Simulation summary

## orthorhombic Cu2NiSiSe4 (space group Fmm2)
OFR2 results
remark: doubtful: it includes the strain energy of another functional's geometry
enthalpy of formation: -0.3 eV per atom

## NaC (space group Immm)
r2SCAN results
enthalpy of formation: 0.0 eV per atom
measured: NaC (I41/acd): formation enthalpy 8.59 kJ/mol, or 0.0445 eV per atom (at 298 K, from a table of selected values)

## La4O4TeS (space group Cmmm)
r2SCAN+rVV10 results
enthalpy of formation: -3.4 eV per atom

## triclinic ordered In0.5Al0.25Ga0.25S (space group P1)
WC results
remark: doubtful: it includes the strain energy of another functional's geometry
enthalpy of formation: -0.7 eV per atom

## hexagonal NbS (space group P-6m2)
MS2 results
enthalpy of formation: -1.0 eV per atom

## tetragonal Mo2RuIr5Al4 (space group I4/mmm)
LDA results
remark: doubtful: it includes the strain energy of another functional's geometry
enthalpy of formation: -0.7 eV per atom

## cubic K2TiTeO6 (space group Fm-3m)
SevenNet-0 (machine-learned potential) results
enthalpy of formation: -1.9 eV per atom

## CaNiZnSi2 (space group I-4m2)
HSE06 results
enthalpy of formation: -0.4 eV per atom

## rhombohedral HfV2MoO6 (space group R3)
r2SCAN results
remark: doubtful
enthalpy of formation: -2.7 eV per atom

## tetragonal ordered CsLiS0.5Se0.5 (space group P4mm)
PET-OMat-S (machine-learned potential) results
enthalpy of formation: -1.2 eV per atom

## HfGe (space group Fm-3m)
r2SCAN results
enthalpy of formation: -0.7 eV per atom

## cubic TaRuCoZn (space group F-43m)
LDA results
enthalpy of formation: -0.3 eV per atom

## tetragonal ordered AlAs0.8Sb0.2 (space group I-4m2)
r2SCAN results
enthalpy of formation: -0.5 eV per atom

## fluorite-type CrO2
LDA results
enthalpy of formation: -2.0 eV per atom
measured: CrO2 (P42/mnm): formation enthalpy -2.037 eV/atom (298 K)

## MnFe2Ni (space group R-3m)
BEEF-vdW results
enthalpy of formation: 0.1 eV per atom

## IrBiTe (space group Pca21)
r2SCAN results
enthalpy of formation: -0.3 eV per atom